Comparing methods with experiment: net moment

GdMgCu (P-62m). Calculations give 2.67 μB/atom with r2SCAN. Experiment gives 2.433 μB (saturation moment per atom, powder, 3 K, vibrating-sample magnetometry at 80 kOe).

calcite-type VBO3 (R-3c). Calculations give 0.4 μB/atom with PBEsol, 0.4 μB/atom with LDA and 0.4 μB/atom with PBE. Experiment gives 0.362 μB (saturation moment per atom, single crystal, static magnetisation).

Gd3Co11B4 (P6/mmm). Calculations give 0.595 μB/atom with r2SCAN. Measurements give 0.633 μB (saturation moment per atom) and 0.605 μB (saturation moment per atom).

GdRu2Si2 (I4/mmm). Calculations give 1.44 μB/atom with HSE06, 1.442 μB/atom with r2SCAN and 1.42 μB/atom with PBEsol. Measurements give 1.4 μB (saturation moment per atom, ThCr2Si2-type tetragonal, forced ferromagnetic, single crystal, 5 K, magnetization).

EuCd2As2 (P-3m1). Calculations give 1.395 μB/atom with PBEsol, 1.397 μB/atom with r2SCAN and 1.394 μB/atom with PBE. Experiment gives 1.4 μB (saturation moment per atom, trigonal layered, 4 K, magnetometry).

NiCr2O4 (Fd-3m). Calculations give 0 μB/atom with r2SCAN, 0.571 μB/atom with HSE06 and 0.143 μB/atom with PBEsol. Measurements give 0.043 μB (saturation moment per atom, spinel) and 0.0471 μB (saturation moment per atom, spinel, 4 K).

CrNb3S6 (P6322). Calculations give 0.301 μB/atom with PBE, 0.302 μB/atom with r2SCAN and 0.301 μB/atom with BLYP. In the lab it is 0.32 μB (saturation moment per atom, hexagonal Nb3CoS6 type, single crystal, 2 K, SQUID magnetometry).

ThFe3 (R-3m). Calculations give 1.37 μB/atom with PBEsol+U, 1.539 μB/atom with r2SCAN and 1.369 μB/atom with PBEsol. Experiment gives 1.03 μB (saturation moment per atom, PuNi3 type, 0 K).